Simulation summary

Q: What does HSE06 give for SrEuNiWO6 (space group F-43m)?
A: The calculated smallest direct band-gap energy E_g,dir is 1.91 eV and the calculated band gap with SOC is 1.64 eV.

Q: What does r2SCAN+rVV10 give for K2Y2SnS6 (space group C2/m)?
A: The electron effective mass is 0.73 m₀.

Q: What does r²SCAN give for Cs4Mg3CdF12 (space group R-3m)?
A: The slope of E_g versus pressure is 135 meV/GPa, the calculated hydrostatic deformation potential of the gap (dE_g/dlnV) is -7.14 eV, the calculated rate of change of the minimum vertical gap with the natural logarithm of volume is -8.08 eV and the B is 52.9 GPa.

Task: estimate the r²SCAN result for Rb5YbO4 (space group Pmmn).
Answer: largest magnetic moment from the spin density integrated over an atomic sphere 0.94 μB

Q: What does r²SCAN give for Pb2ZrTiO6 (space group Cc)?
A: The per-atom electron population of the occupied Ti(3d) states is 2.0, the barycentre of the filled part of the Ti 3d band referenced to the valence band edge E_v is -3.19 eV, the per-atom electron population of the occupied O(2p) states is 4.9 and the barycentre of the filled part of the O 2p band referenced to the valence band edge E_v is -2.38 eV.

Q: What does r²SCAN give for TaNbNi2B2 (space group Amm2)?
A: The perceptual lightness L* is 78, the a* is 0.00, the CIELAB b* is 2 and the C* is 2.

Q: What does r²SCAN give for Ba3Zn2(BO3)3F (space group Pnma)?
A: The E(VB) − E(VB−1) is 0.00 eV.

Task: estimate the r²SCAN result for Nb5Ga2Al (space group I4/mcm).
Answer: Drude plasma energy ħΩ_p 3.33 eV, Fermi velocity v_F (rms) 3.59 ×10⁵ m/s, resistivity–mean free path product (ρλ) 16.9 ×10⁻¹⁶ Ω m², lowest Drude plasma frequency 3.11 eV, max. plasma freq. 3.43 eV and resistivity × MFP along the best axis 15.4 ×10⁻¹⁶ Ω m²

Q: What does r²SCAN give for Sc3Ni2Ag3 (space group P-62m)?
A: The Sc 3d contribution to N(E_F) in states per eV per Sc atom is 1.11, the Ni 3d contribution to N(E_F) in states per eV per Ni atom is 0.32 and the Ag 4d contribution to N(E_F) in states per eV per Ag atom is 0.050.

Q: What does r²SCAN give for Heusler Fe2TiSn (space group Fm-3m)?
A: The largest magnetic moment from the spin density integrated over an atomic sphere is 2.19 μB.

Task: estimate the r²SCAN result for Ag6In2Al (space group C2/c).
Answer: per-atom electron population of the occupied Ag(4d) states 9.8, DOS-weighted average of E − E_F over occupied Ag 4d states -5.36 eV, per-atom electron population of the occupied In(5s) states 1.4, DOS-weighted average of E − E_F over occupied In 5s states -5.73 eV, per-atom electron population of the occupied In(5p) states 2.4 and DOS-weighted average of E − E_F over occupied In 5p states -3.48 eV

Q: What does r²SCAN give for Sr2CaSn8 (space group C2/m)?
A: The magnitude of C_Q(Ca) is 1.23 MHz and the highest Ca NQR frequency is 0.242 MHz.

Q: What does r²SCAN give for LaMn6GaGe5 (space group Amm2)?
A: The average QTAIM atomic volume of La is 20.1 Å3, the average QTAIM atomic volume of Mn is 13.0 Å3, the average QTAIM atomic volume of Ga is 17.1 Å3 and the average QTAIM atomic volume of Ge is 20.1 Å3.

Q: What does r2SCAN+U give for MnO2 (space group Fd-3m)?
A: The atomic volume is 10.9 Å³ per atom.
In the lab, MnO2 (P42/mnm) shows a volume of 9.25 Å³/atom (diffraction).

Q: What does r2SCAN shifted to the HSE06 gap give for Na2(HF2)F2 (space group P2/m)?
A: The energy at which direct absorption first reaches 1 per micrometre is 4.23 eV, the calculated absorption edge offset above E_g is 0.04 eV, the energy at which direct absorption first reaches 10 per micrometre is 4.93 eV, the direct optical absorption coefficient α at λ = 589 nm is 0.00 per μm and the ideal solar cell efficiency η (thickness L = 0.5 μm, direct absorption) is 0.0 %.

Q: What does r2SCAN+U give for Bi2CoTiO6 (space group Pm)?
A: The largest magnetic moment from the spin density integrated over an atomic sphere is 2.51 μB.

Task: estimate the r²SCAN result for ordered SrSn1.5Ge0.5 (space group Imm2).
Answer: magnitude of C_Q(Ge) 36.7 MHz and highest Ge NQR frequency 6.04 MHz

Q: What does r2SCAN+rVV10 give for C15H13NO7S (space group P-1)?
A: The average QTAIM atomic volume of C is 9.7 Å3, the average QTAIM atomic volume of H is 6.3 Å3, the average QTAIM atomic volume of O is 16.1 Å3, the average QTAIM atomic volume of N is 7.1 Å3 and the average QTAIM atomic volume of S is 5.8 Å3.

Q: What does r2SCAN+rVV10 give for Rb2NbSCl5 (space group I4mm)?
A: The modulus of elasticity in shear is 9.6 GPa, the elastic modulus (E) is 24.7 GPa, the Poisson ratio (ν) is 0.28, the density ρ is 3.20 g/cm^3, the B is 18.8 GPa and the universal anisotropy index (5G_V/G_R + K_V/K_R − 6) is 0.63.

Task: estimate the r²SCAN result for Ni3Pt3Ga2 (space group Pmmm).
Answer: Ni–Ni nearest-neighbor distance 2.59 Å, closest Pt–Ga contact distance 2.59 Å and closest Ni–Pt contact distance 2.60 Å

Q: What does HSE06 give for ScH2Br3 (space group P63/mmc)?
A: The calculated smallest direct band-gap energy E_g,dir is 3.02 eV and the calculated band gap with SOC is 3.02 eV.

Q: What does r2SCAN+rVV10 give for CuVO(SeO3)2 (space group P2_1/c)?
A: The closest V–O contact distance is 1.61 Å, the closest Se–O contact distance is 1.68 Å and the closest Cu–O contact distance is 1.93 Å.

Q: What does r2SCAN+rVV10 give for C15H12CoN6O3 (space group P-1)?
A: The in-plane electron effective mass is 15 m₀, the density-of-states mass of conduction electrons is 7.5 m₀, the effective conduction band density of states (300 K) is 5.2e+20 cm⁻³, the energy difference from the first conduction band to the next with the same spin is 0.09 eV, the exchange splitting between the conduction band minima of the two spin channels is 1.61 eV and the m_h* is 2.7 m₀.

Task: estimate the r²SCAN result for Ti2Ta4Al3C3 (space group C2/c).
Answer: modulus of elasticity in shear 135 GPa, elastic modulus (E) 327 GPa, Poisson ratio (ν) 0.21, density ρ 9.20 g/cm^3, B 186 GPa and universal anisotropy index (5G_V/G_R + K_V/K_R − 6) 0.06